H2CdO2 (Cm), +1% biaxial strain in the (001) plane by GW (G0W0@PBEsol) -> theoretical band gap 3.3 eV [experiment: H2CdO2 (P-3m1): band gap 4.45 eV (nanostructure, 40 nm, optical absorption)]
CsRbAu2Te2Se4 (C2) by DFT-r2SCAN -> theoretical band gap 1.3 eV
RbCuC$_{2}$ (P4/mmm) by SCAN -> theoretical band gap 2.0 eV
NbW$_{4}$Mo (C2/m), -3% uniaxial deformation along [010] by DFT-HSE06 -> theoretical band gap 0.0 eV
SrAuNiZn (R3m) by HISS+SOC -> theoretical band gap 0.0 eV
Cs$_{2}$PbZn$_{2}$Se$_{4}$ (C2/m), lattice fixed to that of Cs$_{2}$PbZn$_{2}$S$_{4}$ by DFT-HSE06 -> theoretical band gap 1.9 eV
NiRhF6 (R-3), +1.2% biaxial strain in the (0001) plane by sX-LDA -> theoretical band gap 2.8 eV
hexagonal GaTe (P63/mmc) by evGW0@r2SCAN -> theoretical band gap 1.4 eV [experiment: GaTe (P63/mmc): smallest direct gap 1.45 eV (film, optical transmission)]
InSn$_{2}$ (I4/mmm) by DFT-r2SCAN -> theoretical band gap 0.0 eV
Cr$_{2}$SiMoC$_{4}$ (P3m1) by DFT (LDA) -> theoretical band gap 0.0 eV
Ta$_{3}$Cu (P4/mmm) by DFT-HSE06 -> theoretical band gap 0.0 eV
Ga2S3 (R-3c) by r2SCAN0 -> theoretical band gap 2.5 eV [experiment: Ga2S3 (Cc): band gap 3.4 eV]